First-principles data

ullmannite-type BiIrS was studied in HSE06, where its calculated Eg^dir equals 1.76 eV and its calculated Eg^SOC equals 1.21 eV.
Within r²SCAN+rVV10, CdAlBS4 (space group I-4) is found to have a calculated Eg^dir of 3.42 eV.
Within HSE06, MgC2 (space group P4_2/mnm) is found to have a calculated Eg^dir of 3.99 eV.
Within HSE06, ScGa3N4 (space group Pmn2_1) is found to have a calculated Eg^dir of 3.78 eV and a calculated Eg^SOC of 3.78 eV.
NaSr4GdAg6(AsO4)6 (space group P1) was studied in HSE06, where its calculated Eg^dir equals 3.24 eV.
Within HSE06, La3Ga2Se7 (space group P2_1) is found to have a calculated Eg^dir of 2.19 eV and a calculated Eg^SOC of 2.16 eV.
RhSnCl5 (space group P2_12_12_1) was studied in HSE06, where its calculated Eg^dir equals 3.26 eV.
Within HSE06, SnGe3O8 (space group Immm) is found to have a calculated Eg^dir of 3.28 eV.
Within HSE06, Mg3CdTe4 (space group P-43m) is found to have a calculated Eg^dir of 2.75 eV and a calculated Eg^SOC of 2.47 eV. In the lab, Mg3CdTe4 (alloy, F-43m) shows a band gap of 2.8 eV (film).
ScNiAs (space group F-43m) was studied in HSE06, where its calculated Eg^dir equals 1.63 eV, its D_calc equals 6.12 g/cm3 and its energy above the lowest-energy combination of other phases equals 12 meV atom⁻¹.
Within HSE06, Pb3S2F2 (space group I2_13) is found to have a calculated Eg^dir of 2.75 eV.
anatase-type SnO2 was studied in HSE06, where its calculated Eg^dir equals 3.95 eV, its calculated Eg^SOC equals 3.47 eV, its D_calc equals 6.17 g/cm3 and its energy above the lowest-energy combination of other phases equals 67 meV atom⁻¹. When SnO2 (P42/mnm) is measured, the density is 7 g/cm³ (288 to 298 K). When SnO2 (rutile, P42/mnm) is measured, the band gap is 3.7 eV (0 K) and the band gap is 3.6 eV (direct, low temperature).
Cd5ZnO6 (space group C2/m) was studied in HSE06, where its calculated Eg^dir equals 1.08 eV, its calculated Eg^SOC equals 1.01 eV, its D_calc equals 8.02 g/cm3 and its energy above the lowest-energy combination of other phases equals 48 meV atom⁻¹. In the lab, Cd5ZnO6 (alloy, Fm-3m) shows a band gap of 1.09 eV (film, ARPES).
Within HSE06, BiMgSbO6 (space group P42nm) is found to have a calculated Eg^dir of 1.96 eV, a calculated Eg^SOC of 2.00 eV, a D_calc of 7.03 g/cm3 and an energy above the lowest-energy combination of other phases of 41 meV atom⁻¹.
WSi7Se8S7F (space group P1) was studied in HSE06, where its calculated Eg^dir equals 2.40 eV.
alpha-AlF3 (space group R-3c) was studied in HSE06, where its calculated Eg^dir equals 10.52 eV. Measurements on it find a band gap of 11.0 eV (approximate value).
Within HSE06+D3, GeSi7 (space group I-42m) is found to have a calculated Eg^dir of 1.17 eV, a calculated Eg^SOC of 0.96 eV, a D_calc of 2.82 g/cm3 and an energy above the lowest-energy combination of other phases of 5 meV atom⁻¹.
Within HSE06, K2PaCl6 (space group P2_1/c) is found to have a calculated Eg^dir of 3.45 eV and a calculated Eg^SOC of 3.21 eV.
Cs6O3Te2 (space group Pm-3m) was studied in r²SCAN+rVV10, where its calculated Eg^dir equals 2.54 eV.
Within HSE06, Bi2Sn2O7 (space group P2_12_12_1) is found to have a calculated Eg^dir of 3.77 eV.
AgVF6 (space group C2/m) was studied in HSE06, where its calculated Eg^dir equals 2.17 eV.
BaLaAgTe3 (space group Cmcm) was studied in HSE06, where its calculated Eg^dir equals 1.84 eV.
GaTiO3F (space group P42/m) was studied in HSE06, where its calculated Eg^dir equals 3.93 eV.
CsNaLiGaAs2 (space group Pbcm) was studied in HSE06+D3, where its calculated Eg^dir equals 1.61 eV, its calculated Eg^SOC equals 1.53 eV, its D_calc equals 4.59 g/cm3 and its energy above the lowest-energy combination of other phases equals 29 meV atom⁻¹.